Formula & Space group & Case & expt. & Functional & Remark & Result \\
\hline
Ru3O & #163 & - & - & DFT-PBEsol & - & V/N 12.1 A^3/atom \\
GdCo6Ge6 & Cmcm & - & - & PBE+U & - & unit-cell edge length a 7.877 angstrom; unit cell dimension b 17.68 angstrom; c 5.113 angstrom \\
monoclinic NbTe2 & C2/m & +0.8% biaxial strain in the (001) plane & - & r2SCAN+D3(BJ) & - & maximum distance from Te to its first-shell neighbors 2.911 angstrom; lattice strain Δd/d0 of the (001) planes -0.321 % \\
c-hafnium oxide & - & - & HfO2 (monoclinic, P21/c): smallest direct gap = 5.61 eV (powder, 300 K, diffuse reflectance) & PBE0@PBE & - & computed Eg^dir 6.273 eV \\
nickel oxide & #225 & +2% biaxial strain in the (001) plane & - & DFT-r2SCAN & not the ground state & net spin moment 1.00 μB per atom \\
Fe2CoNiB2 & #28 & - & - & DFT-PBE & doubtful: it includes the strain energy of another functional's geometry & formation enthalpy -0.21 eV per atom \\
CsCu2I3 & #63 & - & - & GLLB-SC & - & average electron effective mass 0.33 m_0 \\
YH3O3 & #173 & - & - & DFT-PBEsol & without LO-TO splitting & top zone-centre optical mode 3600 1/cm \\
antimony trifluoride & #225 & - & - & GW (G0W0@PBE) & - & computed Eg^dir 4.791 eV \\
PbSnP2 & #156 & - & - & PET-OMAD-S+D3(BJ) (machine-learned potential) & - & formation enthalpy 0.17 eV per atom \\
CuZnO2 & #46 & - & - & DFT-PBE & - & D(E) averaged from about 0.4 eV below to about 0.4 eV above EF 0.686 states/eV per atom; spin polarization around the Fermi energy -22.15 %; largest atomic spin magnetic moment 0.318 μ_B; energy difference ΔE with respect to the P-4m2 ordered configuration -5.875 meV per atom \\
Sc2GaAlO6 & #187 & - & - & DFT (LDA) & - & unit-cell edge length a 3.226 angstrom; c 11.50 angstrom; calculated density 4.529 g/cm3; average distance from each atom to its closest neighbor 1.921 angstrom; minimum first-shell coordination distance d_min of O 1.841 angstrom; maximum distance from O to its first-shell neighbors 2.107 angstrom \\
ReSTe & #6 & - & - & rev-vdW-DF2 & - & calculated density 8.902 g/cm3; average distance from each atom to its closest neighbor 2.496 angstrom; unit-cell edge length a 6.079 angstrom; unit cell dimension b 3.197 angstrom; c 13.28 angstrom; conventional-cell β 90.08 degrees \\
La2TiInO6 & #123 & - & - & DFT-PBEsol & - & V/N 13.0 A^3/atom \\
orthorhombic iron disulfide & - & - & - & DFT-PBE & - & lowest q = 0 optical phonon frequency ν_opt (minus sign if imaginary) 216.8 1/cm \\
potassium triiodomercurate & #221 & - & KHgI3 (Pna21): volume = 46.80 Å³/atom (diffraction) & DFT-r2SCAN & - & V/N 42.8 A^3/atom \\
Ca2BiTaO6 & #123 & - & - & r2SCAN+rVV10 & - & V/N 14.7 A^3/atom \\
InScMn2O6 & #164 & spins ferromagnetic & - & DFT-PBEsol & - & V/N 11.2 A^3/atom \\
GeSi3C3Sn & #156 & - & - & DFT (LDA) & doubtful: it includes the strain energy of another functional's geometry & formation enthalpy 0.34 eV per atom \\
PdPtGeSi & #31 & - & - & DFT-PBE & - & V/N 16.0 A^3/atom \\
LiInPI & #160 & - & - & HSE06@PBE & - & computed Eg^dir 1.689 eV \\
CoPt2Ni & #47 & -1.5% biaxial strain in the (100) plane & - & DFT-PBEsol & - & D(E) averaged from about 0.2 eV below to about 0.2 eV above EF 1.202 states/eV per atom; average band velocity magnitude at EF 3.122 10⁵ m/s; spin polarization around the Fermi energy -42.83 %; largest atomic spin magnetic moment 1.851 μ_B; E_strained − E_unstrained 8.900 meV per atom; average in-plane stress (tensile positive) -7.301 GPa \\
NiWMo2 & #35 & +0.8% uniaxial strain along [100] & - & PET-OMAD-S (machine-learned potential) & - & V/N 14.3 A^3/atom \\
CaNi2As2 & #139 & - & - & DFT-PBEsol & - & V/N 16.1 A^3/atom \\
NaPS3 & #12 & - & - & rev-vdW-DF2 & - & average electron effective mass 1.70 m_0 \\
SnMoSe4 & P2/m & - & - & DFT (LDA) & doubtful: it includes the strain energy of another functional's geometry & formation enthalpy -0.32 eV per atom \\
AgGaO2 & Cmmm & - & AgGaO2 (Pna21): volume = 13.59 Å³/atom (293 K, diffraction) & DFT-PBE & - & V/N 15.2 A^3/atom \\
Ce2CoAgIn & #26 & -1% biaxial strain in the (100) plane & - & DFT-PBE & - & D(E) averaged from about 0.2 eV below to about 0.2 eV above EF 1.825 states/eV per atom; E_strained − E_unstrained 1.283 meV per atom; average in-plane stress (tensile positive) -0.814 GPa \\
Mg2ZnO3 & #164 & +1.6% uniaxial strain along [1-100], other dimensions held & - & DFT-PBE & - & directional harmonic mean hole mass ⟨1/mh*⟩⁻¹ 1.146 m_0; E_strained − E_unstrained 2.093 meV per atom; axial stress under uniaxial loading (tensile positive) 4.586 GPa \\
MgSn3O4 & #99 & - & - & PBE+D3(BJ) & - & average electron effective mass 0.43 m_0 \\
Ge9Si & R3m & +2% uniaxial strain along [11-20] & - & DFT (LDA) & - & computed energy band gap 0.00 eV \\
SnGe6Pb & #156 & +0.75% biaxial strain in the (0001) plane & - & DFT (LDA) & doubtful & E_strained − E_unstrained 1.080 meV per atom \\